formula & space group & case & theory & remark & net moment [μB/atom] & lab value \\
\hline
tetragonal AlC$_2$Fe$_6$Sn & P4/mmm & ordered P4/mmm structure with 67% unlike-atom pairs & HSE06 hybrid DFT & - & 1.31 & - \\
tetragonal As$_4$GeVZn$_2$ & I$\bar{4}$2m & lattice fixed to that of Zn$_2$GeSiAs$_4$ & r2SCAN meta-GGA & - & 0.13 & - \\
monoclinic Cu$_3$Ni$_2$PtRh$_2$ & Cm & - & HSE06 hybrid DFT & - & 0.51 & - \\
hexagonal CoNi$_3$ & P$\bar{6}$m2 & +1.5% equibiaxial strain in (0001), other strain components zero & N12 & - & 0.83 & unstrained CoNi3 (alloy, Fm-3m): saturation moment per atom 0.9625 μB (magnetic induction) \\
monoclinic CrRh$_2$Te$_4$ & C2/m & - & WC & - & 0.45 & - \\
Mn3Sn & Fm-3m & -4.5% uniaxial strain along [001] & HSE06 hybrid DFT & not the ground state & 3.10 & - \\
trigonal MoS$_2$SnTe$_2$ & P$\bar{3}$m1 & lattice fixed to that of ZrSnS$_2$Te$_2$ & rev-vdW-DF2 & - & 0.35 & - \\
Co2Ru4Ni6Cu3 & C2/m & -1.5% uniaxial strain along [010] & r2SCAN meta-GGA & - & 0.47 & - \\
orthorhombic CoFePd$_2$ & Pmmm & - & r2SCAN meta-GGA & - & 1.46 & - \\
orthorhombic HfO$_8$Ta$_2$V & C222 & - & r2SCAN meta-GGA & - & 0.23 & - \\
rhombohedral Ca$_3$MnNiO$_6$ & R$\bar{3}$c & under biaxial strain of -3.6% in the (11$\bar{2}$0) plane & HSE06 hybrid DFT & not the ground state & 0.45 & - \\
Pt3Ir2PdNi6 & Pmm2 & - & DFT (PBEsol) & - & 0.38 & - \\
BaCaRuBO6 & F-43m & - & r2SCAN meta-GGA & not the ground state & 0.30 & - \\
LiFeI4 & P2/m & spins alternating (001) planes & HSE06 hybrid DFT & doubtful: a label or description may not fit the structure that was computed & 0.00 & - \\
Ni$_2$O$_4$Si spinel & - & under biaxial strain of +1% in the (001) plane & HSE06 hybrid DFT & - & 0.57 & - \\
orthorhombic CdCsGdSe$_3$ & Cmcm & - & DFT (PBEsol) & - & 1.17 & - \\
hexagonal Co$_3$W & P$\bar{6}$m2 & - & HSE06 hybrid DFT & doubtful: it relaxed to a cell whose proportions differ from the given one's by over 8% & 1.49 & - \\
hexagonal Co$_2$Cu$_3$Mo & P$\bar{6}$m2 & - & DFT (PBEsol) & - & 0.57 & - \\
rhombohedral GeNiO$_3$ & R32 & - & DD-r2SCANH & - & 0.40 & - \\
WV2S2Se4 & P3m1 & - & r2SCAN+rVV10 & - & 0.22 & - \\
tetragonal MnNi$_4$Pt$_4$ & I4/mmm & - & r2SCAN meta-GGA & - & 0.85 & - \\
tetragonal AlMn & P4/mmm & +3% [110] uniaxial strain & DFT (PBEsol) & - & 1.12 & - \\
cubic Pd$_7$V & Fm$\bar{3}$m & - & vdW-DF-cx & - & 0.18 & - \\
ZrMn6GaSi5 & P-6m2 & - & r2SCAN meta-GGA & - & 0.90 & - \\